| crystal | space group | system | functional | volume [Å³ per atom] | experiment |
|---|---|---|---|---|---|
| Au2N2C2SO | Pm, No. 6 | - | HSE06+D3 | 19.2 | - |
| H2HgNCl | Pmma, No. 51 | - | MACE-MPA-0+D3(BJ) (machine-learned potential) | 15.7 | - |
| NiTiAl2 | P3m1, No. 156 | - | SevenNet-l3i5 (machine-learned potential) | 14.7 | - |
| ordered Mo0.5W0.5N2 | Pmm2, No. 25 | - | optB86b-vdW | 9.5 | - |
| Rh4Sn7Pb | P-43m | - | HSE06 | 21.4 | - |
| Rb2ThAu2Te4 | C2/m, No. 12 | - | r2SCAN | 36.6 | - |
| gallium monoxide | F-43m, No. 216 | - | PBEsol | 13.5 | - |
| ordered Au4Sn0.5Si0.5 | P-42m, No. 111 | - | vdW-DF3-opt1 | 19.5 | - |
| InB3Sb2As2 | Amm2, No. 38 | - | SevenNet-0 (machine-learned potential) | 19.0 | - |
| TaTiGe | Fmmm, No. 69 | - | HSE06 | 16.4 | - |
| LaSi2Ge3 | Imm2, No. 44 | - | r2SCAN | 20.3 | - |
| ordered In0.5Ga0.5S | P2_1/m, No. 11 | - | PBEsol | 26.7 | - |
| Ti2WAu | Ama2, No. 40 | - | r2SCAN | 16.2 | - |
| Ca2MgPd2 | Immm, No. 71 | under biaxial strain of +2.4% in the (001) plane | PET-OMAD-S (machine-learned potential) | 22.7 | - |
| Mg2CdHg4S7 | R3m, No. 160 | - | r2SCAN-L | 25.2 | - |
| fluorite-type platinum dialuminide | - | -2.4% uniaxial deformation along [111] | MEAM (force field) | 17.4 | unstrained PtAl2 (Fm-3m): volume = 17.20 Å³/atom (diffraction) |
| chalcopyrite copper gallium diselenide | I-42d, No. 122 | under 2 GPa | PET-OMAD-S (machine-learned potential) | 20.9 | CuGaSe2 (I-42d) at ambient pressure: volume = 21.76 Å³/atom (293 K, diffraction) |
| MgPb2Se3 | P-3m1, No. 164 | under biaxial strain of -2.4% in the (0001) plane | PBEsol | 25.1 | - |
| K2Pt3Se4 | Fmmm, No. 69 | - | r2SCAN | 26.4 | - |
| CoNiF2Br2 | Pm, No. 6 | - | r2SCAN+rVV10 | 18.3 | - |
| Rb2HfCl4Br2 | I4/m, No. 87 | - | optB88-vdW | 30.1 | - |
| TiPtCuIn | F-43m, No. 216 | - | PBEsol | 15.6 | - |
| NiPt5Cu4Ga2 | C2/m, No. 12 | under 12 GPa | PBEsol | 12.6 | - |
| TaMoN | P4/nmm, No. 129 | - | SevenNet-0 (machine-learned potential) | 12.6 | volume = 12.34 Å³/atom (diffraction) |
| Pd7Cd | Fm-3m | +2.4% uniaxial strain along [110] | MS-B86bl | 15.3 | - |
| GaAlBP3 | P3m1, No. 156 | under biaxial strain of +1.5% in the (0001) plane | MACE-MPA-0 (machine-learned potential) | 18.2 | - |
| Si2CGe | P-4m2, No. 115 | -0.5% uniaxial deformation along [100] | GFN1-xTB (tight binding) | 16.2 | - |
| diyttrium carbide | P6_3/mmc, No. 194 | - | r2SCAN | 23.3 | Y2C (R-3m): volume = 22.71 Å³/atom (diffraction) |
| YAg4Zn2 | I4/mmm | - | PET-OMat-S (machine-learned potential) | 18.7 | - |
| AuO | P4_2/mmc, No. 131 | - | r2SCAN | 15.1 | - |
| Zn2SiGeSb4 | I-4, No. 82 | - | rev-vdW-DF2 | 29.2 | - |
| CuIn3Sb2Te2 | P-4m2 | -3% uniaxial strain along [100] | LDA | 30.8 | - |